| compound | symmetry | case | method | remark | result | expt. |
|---|---|---|---|---|---|---|
| NiMnF4 | Cmmm, no. 65 | - | PET-OMat-S (machine-learned potential) | not the ground state; without LO-TO splitting | top zone-centre optical mode 483 cm⁻¹ | - |
| Mo2Ti | Fmmm, no. 69 | +0.5% biaxial strain in the (010) plane | GGA-PBEsol | - | volume per atom 15.5 Å^3/atom | - |
| CrNi6O8 | R-3m, no. 166 | - | r²SCAN | - | computed band gap on the k-point mesh, which may exceed the true gap (0 if below 0.1 eV) 0.00 eV | - |
| alpha-silicon nitride | P31c, no. 159 | -1.5% biaxial strain in the (10-10) plane | HSE06@PBE | - | computed bandgap 5.97 eV | unstrained Si3N4 (P31c): optical gap 5.6 eV (powder, diffuse reflectance edge) |
| Sn4Nb6EuGe | R-3m, no. 166 | - | PBE+U | - | volume per atom 21.4 Å^3/atom | - |
| ordered Sn0.25Si0.75 | P3m1, no. 156 | - | r²SCAN | - | unit cell dimension a 4.025 angstrom; cell parameter along the c axis 6.687 angstrom; ρ 3.592 g/cm^3; mean distance to the closest neighbouring atom 2.421 angstrom; d_min(Sn–first shell) 2.527 angstrom; longest Sn–X distance (X = first-shell neighbor) 2.606 angstrom | - |
| ordered W0.5Mo0.5O3 | Cmm2, no. 35 | -3% uniaxial strain along [001] | GGA-PBEsol | - | volume per atom 13.9 Å^3/atom | - |
| ordered Nb0.5Ta0.5Si | Pmmm, no. 47 | - | LDA | without LO-TO splitting | top zone-centre optical mode 408 cm⁻¹ | - |
| Hf2Ti3N5 | Immm | +0.8% biaxial strain in the (001) plane | r²SCAN | - | average DOS within approximately ±0.2 eV of the Fermi level 0.383 states/eV per atom; strain energy per atom 2.324 meV atom⁻¹; avg. in-plane stress (+ = tension) 4.380 GPa | - |
| PtNd2O4 | Fmmm, no. 69 | - | GGA-PBEsol | - | ρ 9.156 g/cm^3; mean distance to the closest neighbouring atom 2.030 angstrom; unit cell dimension a 5.457 angstrom; lattice constant b 5.509 angstrom; cell parameter along the c axis 13.21 angstrom; average of the 4 shortest interatomic distances from the Pt site 1.939 angstrom | - |
| MnCr2Li6F18 | P-3m1, no. 164 | - | PBE+U | - | total magnetic moment per atom 0.26 μB per atom | - |
| InBN2 | P3m1, no. 156 | - | r²SCAN | - | volume per atom 10.6 Å^3/atom | - |
| ordered Sn0.75Ge0.25O2 | Pmm2, no. 25 | - | GGA-PBE | - | ρ 6.464 g/cm^3; mean distance to the closest neighbouring atom 2.004 angstrom; unit cell dimension a 6.717 angstrom; lattice constant b 6.733 angstrom; cell parameter along the c axis 6.325 angstrom | - |
| ordered Ni3Ga0.5Al0.5 | P4/mmm, no. 123 | - | GGA-PBEsol | - | average DOS within approximately ±0.2 eV of the Fermi level 0.907 states/eV per atom; spin polarization near the Fermi level -39.97 %; largest on-site spin moment 0.247 μB | - |
| CaHBO3 | P2_1/c, no. 14 | - | GGA-PBE | - | unit cell dimension a 3.595 angstrom; lattice constant b 9.598 angstrom; cell parameter along the c axis 8.197 angstrom; ρ 2.524 g/cm^3; mean distance to the closest neighbouring atom 1.419 angstrom; cell angle beta (conventional cell) 111.7 degrees | a = 3.567 Å (X-ray diffraction, on the paper's own axes) |
| AlCuPt | P3m1, no. 156 | at 9 GPa | WC | - | average DOS within approximately ±0.2 eV of the Fermi level 0.451 states/eV per atom; ⟨v_F⟩ 6.949 10⁵ m/s | - |
| Hg6S5Se | P3m1, no. 156 | - | WC | - | volume per atom 26.3 Å^3/atom | - |
| VNbN2 | P4/mmm, no. 123 | - | MACE-MPA-0 (machine-learned potential) | - | enthalpy of formation -0.93 eV per atom | - |
| ZnSn6S7 | I-4m2, no. 119 | on the lattice of Cd6ZnS7 | LDA | - | average DOS within approximately ±0.4 eV of the Fermi level 0.390 states/eV per atom | - |
| ordered In0.5Ga0.5Se | - | sheet, on the lattice of InGaS2 | GGA-PBEsol | doubtful | ionization potential 5.29 eV | - |
| Al3ScO6 | R3, no. 146 | - | GGA-PBEsol | - | conduction-band effective mass 2.41 mₑ | - |
| LuYSi2O7 | C2, no. 5 | at 3 GPa | GGA-PBEsol | - | volume per atom 12.5 Å^3/atom | - |
| baddeleyite-type hafnia | - | - | mBJ | - | computed bandgap 5.65 eV | band gap 6.0 eV (monoclinic, approximate) |
| TiSeTe | P-6m2, no. 187 | - | r²SCAN | - | average DOS within approximately ±0.2 eV of the Fermi level 0.369 states/eV per atom | - |
| monoclinic GaAlO3 | C2/m, no. 12 | - | GGA-PBE | - | volume per atom 9.7 Å^3/atom | - |
| scandia | R-3c, no. 167 | +2% uniaxial strain along [0001] | CHGNet 0.3.0 (machine-learned potential) | - | strain energy per atom 1.958 meV atom⁻¹; uniaxial stress (tension positive) 2.703 GPa | - |
| SnSSe | P3m1, no. 156 | on the lattice of GeSSe | PBE+D3(BJ) | doubtful | single-crystal elastic constant C11 184.3 GPa | - |
| stannite CZTS | - | -1.6% uniaxial strain along [001] | MACE-MPA-0+D3(BJ) (machine-learned potential) | - | strain energy per atom 0.607 meV atom⁻¹; uniaxial stress (tension positive) -0.617 GPa | - |
| HfSSe | P3m1, no. 156 | -1.5% uniaxial strain along [1-100] | rev-vdW-DF2 | without LO-TO splitting | top zone-centre optical mode 305 cm⁻¹ | - |
| MoV2TaCN3 | P3m1, no. 156 | +2.4% biaxial strain in the (0001) plane | BLYP | doubtful: it includes the strain energy of another functional's geometry | strain energy per atom -9.146 meV atom⁻¹ | - |
| ordered Ge0.4375Si0.5625 | Pm, no. 6 | +2.4% biaxial strain in the (010) plane, other dimensions held | GGA-PBEsol | - | mean distance to the closest neighbouring atom 2.416 angstrom; d_min(Ge–first shell) 2.430 angstrom; longest Ge–X distance (X = first-shell neighbor) 2.513 angstrom | - |
| La2Co2O3Se2 | I4/mmm | no spin | LDA | doubtful | average DOS within approximately ±0.2 eV of the Fermi level 0.516 states/eV per atom | - |